## AlCuSiO4 [I2_12_12_1], at 3 GPa
rSCAN results
remark: doubtful
directional harmonic mean hole mass ⟨1/mh*⟩⁻¹: 6.591 m₀

## sodium chromite [C2/m], at 8 GPa
PBEsol results
volume: 9.5 Å³ per atom

## VSiC2 [P3m1], on the lattice of TaSiC2
PBE results
computed energy band gap: 0.00 eV

## Ti-Nb-Al compound TiNbAl2 [Pmmm], at 3 GPa
PBE results
DOS within ~0.2 eV of EF: 0.669 states/eV per atom

## AlGaN2 [R-3m], on the lattice of ScGaN2
PBE results
remark: doubtful
orientationally averaged electronic relative permittivity εr,∞: 8.180
directionally averaged long-wavelength refractive index: 2.860
experiment: Al0.5Ga0.5N (alloy, P63mc): electronic permittivity 4.4 (film, in the basal plane, infrared ellipsometry)

## PbSi4Ge5 [R3m]
TPSS results
DOS within ~0.2 eV of EF: 0.126 states/eV per atom

## NbBPb2 [R3m]
PBEsol results
density ρ: 10.38 g/cm3
mean nearest-neighbour distance: 2.566 Å
cell parameter a: 3.348 Å
cell parameter along the c axis: 25.61 Å
Pb-site bond distance averaged over the first neighbor shell: 3.288 Å

## B2 MnNi, on the lattice of NiGa
PBE results
net magnetization: 2.18 μ_B/atom

## ordered W0.5Mo0.5Te2, 2D slab
HSE06@PBE results
E_vac − E_CBM: 3.32 eV

## delafossite copper gallium oxide [R-3m]
r²SCAN results
volume: 10.9 Å³ per atom
experiment: volume 11.32 Å³/atom (diffraction)

## AlGa2PAs2 [I-4m2], -3.6% biaxial strain in the (100) plane
PET-OMAD-S (machine-learned potential) results
strain energy: 26.31 meV atom⁻¹
average in-plane stress (σxx + σyy)/2 (tensile > 0): -5.460 GPa

## RbO3Cl [R3m]
r²SCAN results
remark: doubtful
cell parameter along the c axis: 8.121 Å
experiment: a = 6.089, c = 8.174 Å (298 K, X-ray powder diffraction)

## Mg-Hg-In-Pb compound Mg2HgIn2Pb [Pm], -2% biaxial strain in the (010) plane
MACE-MPA-0 (machine-learned potential) results
strain energy: 1.895 meV atom⁻¹
average in-plane stress (σxx + σyy)/2 (tensile > 0): -0.597 GPa

## sodium bismuth sulfide [Fddd]
r2SCAN+D3(BJ) results
volume: 22.9 Å³ per atom

## ordered Ga0.5Al0.5P [R3m], +4.5% biaxial strain in the (0001) plane
GFN1-xTB (tight binding) results
volume: 23.4 Å³ per atom

## IrCo2NiSi8 [C2/m]
MACE-MPA-0 (machine-learned potential) results
G_Hill: 52.25 GPa
Young's modulus E in the Hill approximation: 142.7 GPa
polycrystalline Poisson's ratio ν (Hill average): 0.366
longitudinal wave velocity of the polycrystalline aggregate: 6.421 km s⁻¹
isotropic aggregate VS: 2.952 km s⁻¹
θD^el: 413.9 K

## ordered Sn1.5Ge0.5C [P3m1]
revTPSS results
remark: doubtful: it includes the strain energy of another functional's geometry
heat of formation: 0.65 eV/atom

## ordered Sn0.2Si0.8C [R3m]
LDA results
heat of formation: 0.05 eV/atom

## ordered In0.5Ga0.5P [P3m1], +5.4% shear strain between [1-100] and [11-20]
PBE results
computed energy band gap: 0.30 eV
experiment: unstrained In0.5Ga0.5P (phase not stated): band gap 1.8 eV

## beta-indium(III) selenide [R-3m]
LDA results
remark: doubtful
DOS within ~0.2 eV of EF: 0.131 states/eV per atom

## HfMoN2 (hafnium molybdenum nitride) [P-6m2], -1% biaxial strain in the (0001) plane
PBE results
strain perpendicular to the (0001) plane: 0.901 %

## NaCoZr2H11 (sodium cobalt zirconium hydride) [C2/m]
PBE results
density ρ: 3.382 g/cm3
mean nearest-neighbour distance: 1.760 Å
cell parameter a: 7.908 Å
lattice constant b: 6.139 Å
cell parameter along the c axis: 6.435 Å
β (conventional cell): 120.0 deg

## rock-salt CsBr [Fm-3m]
PBE results
low-frequency dielectric constant: 6.1
experiment: CsBr (Pm-3m): static permittivity 6.5 (298 K, at 2 MHz)

## Co-Ni-Al compound Co2NiAl [Pmmm]
PBE results
DOS within ~0.2 eV of EF: 1.206 states/eV per atom
average electron speed at the Fermi level: 2.063 10⁵ m/s
spin polarization near EF: -66.93 %
max. atomic spin moment ms: 1.075 μB